Simulation summary

LaNiSi (space group #109), neutral Si_{Ni}, 30-atom cell by PBE -> D(E) averaged from about 0.4 eV below to about 0.4 eV above EF 0.783 states/eV per atom
HfTi4N5 (space group #166) by PBEsol -> D(E) averaged from about 0.4 eV below to about 0.4 eV above EF 0.401 states/eV per atom
TiSi (space group #65), (010) surface, 8.2 Å film by PET-OMat-S (machine-learned potential) -> surface formation energy 1.03 J/m2
Sn7ZnO8 (space group #25) by LDA (remark: doubtful: it includes the strain energy of another functional's geometry) -> heat of formation -1.49 eV atom⁻¹
PtAgCu3 (space group #160), (11-20) surface, 4.1 Å film by SevenNet-0 (machine-learned potential) -> surface formation energy 1.42 J/m2
Ga2AlSb3 (space group P3m1), (11-20) surface, 4.4 Å film by HSE06@PBE -> electron affinity χ 3.53 eV
CaCd2P2 (space group P-3m1), (11-20) surface, 8.6 Å film by r2SCAN -> avg. NN distance rNN 2.659 angstrom, geometric slab thickness excluding atomic radii 6.629 angstrom, minimum interatomic distance 2.589 angstrom
PtBiTe (space group #198), (001) surface, 13.5 Å film by PBEsol (remark: doubtful: it includes the strain energy of another functional's geometry) -> surface formation energy 0.65 J/m2
MgCdZn2O4 (space group #8) by PBEsol -> min. optical phonon freq. at Γ (imag. as negative) 64.98 1/cm
Mg3Zn5O8 (space group Pm), N substituting for O (site 2 of 8), 1 in 16 by PBEsol -> total spin magnetic moment of the cell 0.997 Bohr magnetons, highest spin magnetic moment among all atomic sites 0.313 Bohr magnetons
antifluorite Mg2Sn (space group Fm-3m) by PBE -> calculated band gap Eg 0.00 eV; vs measured: band gap = 0.36 eV (indirect)
Ir by PBE -> D(E) averaged from about 0.4 eV below to about 0.4 eV above EF 1.002 states/eV per atom, direction-averaged ωp 10.37 eV, product of resistivity and electron mean free path, averaged over directions 3.745 10⁻¹⁶ Ω m²; vs measured: Ir (Fm-3m): product of resistivity and mean free path = 3.8 10⁻¹⁶ Ω m² (film, 295 K, by Fuchs' model, Fuchs-Sondheimer fit of resistivity against thickness)
Bi4S3Se3 (space group C2/m), sheet, 1 layer by HSE06@PBE -> electron affinity χ 4.93 eV
Mg2Zn2S3Se (space group #156), (11-20) surface, 3.9 Å film by PBEsol -> ionisation energy 6.29 eV
KAlMo2O8 (space group P-3m1) by PBE -> volume 16.6 Å3/atom
MgZnSe2 (space group #156), (11-20) surface, 8.2 Å film by PBE0@PBE -> ionisation energy 7.11 eV